Simulation summary

With SevenNet-l3i5 (machine-learned potential), we obtain for GdGa2AlO6 (Cm) (remark: without LO-TO splitting) a highest phonon wavenumber at q = 0 (without LO–TO splitting) of 766 1/cm. Calculations on hafnium oxide (Pca2$_{1}$) (-1.5% (001) biaxial strain) with HSE06@PBE yield a calculated minimum vertical band gap of 6.486 eV. In the lab, unstrained HfO2 (monoclinic, P21/c) shows a smallest direct gap of 5.61 eV (powder, 300 K, diffuse reflectance). With PBE, we obtain for cubic strontium titanate (Pm$\bar{3}$m) (-2.4% (110) biaxial strain) a calculated minimum vertical band gap of 2.049 eV. In the lab, unstrained SrTiO3 (cubic perovskite, Pm-3m) shows a smallest direct gap of 3.75 eV. With PBEsol, we obtain for gold (R$\bar{3}$m) (remark: without LO-TO splitting) a highest phonon wavenumber at q = 0 (without LO–TO splitting) of 128 1/cm. With MACE-MPA-0 (machine-learned potential), we obtain for CaYPS (P4/mmm) (-0.8% biaxial strain in the (100) plane) a mean atomic volume of 22.8 Å3/atom. Calculations on ReMoO$_{5}$ (Cc) (under 2 GPa) with LDA (remark: doubtful: the average over energy may be far from the value at the Fermi level itself, and can even change the other way) yield a density of states within about 0.4 eV of the Fermi energy of 0.362 states/eV per atom. Calculations on Fe3PtNi4 (R-3m) (+1.5% biaxial strain in the (0001) plane) with PBEsol yield a magnetic moment per atom of 1.37 μ_B/atom. With PBE+D3(BJ), we obtain for 4H-tin disulfide (P6$_{3}$mc) a static dielectric constant of 15.0. Measurements on SnS2 (P-3m1) find a static permittivity of 6.2 (along c).